formula & space group & case & functional & remark & result & measured \\
\hline
Y2OTe2 & P-6m2 & - & MACE-MPA-0 (machine-learned potential) & - & bulk modulus B 50 GPa & - \\
Zr2SnPtS8 & C2/m & +1.2% biaxial strain in the (100) plane & DFT-PBE & - & mean atomic volume 23.5 Å³/atom & - \\
Zn4S2SeTe & Pmm2 & - & Stillinger-Weber (force field) & - & mean atomic volume 22.8 Å³/atom & - \\
P2SiWO8 & Pm & - & rev-vdW-DF2 & - & formation enthalpy -1.90 eV per atom & - \\
HfTi2W3N6 & P3m1 & -1% biaxial strain in the (0001) plane & PET-OMAD-S (machine-learned potential) & - & mean atomic volume 9.9 Å³/atom & - \\
Ru2PtAg & P3m1 & - & DFT-PBEsol & - & electronic density of states near the Fermi level (within about 0.4 eV) 0.686 states/eV per atom & - \\
In2GaAlN4 & Ama2 & - & PW91 & doubtful: it includes the strain energy of another functional's geometry & relative energy E_rel (reference: I-4 ordering) 21.06 meV atom⁻¹ & - \\
Ru6Ir & P-3m1 & at 6 GPa & DFT-r2SCAN & - & electronic density of states near the Fermi level (within about 0.4 eV) 0.791 states/eV per atom & - \\
ReMoO6 & - & two-dimensional (2D) nanosheet, on the lattice of WMoO6 & DFT (LDA) & - & electronic density of states near the Fermi level (within about 0.2 eV) 0.189 states/eV per atom & - \\
R8 Ge & R-3 & +2% biaxial strain in the (0001) plane & GFN1-xTB (tight binding) & - & electronic density of states near the Fermi level (within about 0.2 eV) 0.094 states/eV per atom; total energy per atom referenced to zero strain 6.711 meV atom⁻¹; average in-plane stress (tensile positive) 2.262 GPa & - \\
SrTiB4C4 & P4/m & - & DFT-PBEsol & - & formation enthalpy -0.15 eV per atom & - \\
Ba3Ti2SnO9 & Cmmm & at 2.5 GPa & DFT-r2SCAN & - & unit cell dimension a 5.687 Å; cell parameter along the b axis 17.06 Å; c-axis lattice parameter 4.034 Å; density 6.537 g/cm^3; mean nearest-neighbour (NN) spacing 2.147 Å; d_min(Ba–first shell) 2.766 Å & - \\
PtCo3GeSi3 & Pm & - & DFT-PBE & - & density 8.435 g/cm^3; mean nearest-neighbour (NN) spacing 2.315 Å; unit cell dimension a 5.297 Å; cell parameter along the b axis 3.263 Å; c-axis lattice parameter 6.022 Å; angle between the a and c axes of the conventional cell 90.33 deg & - \\
rhombohedral BiFeO3 & R3c & +2% uniaxial strain along [0001] & SCAN & - & computed smallest direct gap 1.881 eV & - \\
wurtzite InSb & P6_3mc & - & DFT (LDA) & - & mean atomic volume 33.7 Å³/atom & InSb (F-43m): volume 33.85 Å³/atom (diffraction) \\
NaScF4 & P-6 & -1% biaxial strain in the (11-20) plane & DFT-r2SCAN & - & mean atomic volume 10.4 Å³/atom & unstrained NaScF4 (P31): volume 12.50 Å³/atom (293 K, diffraction) \\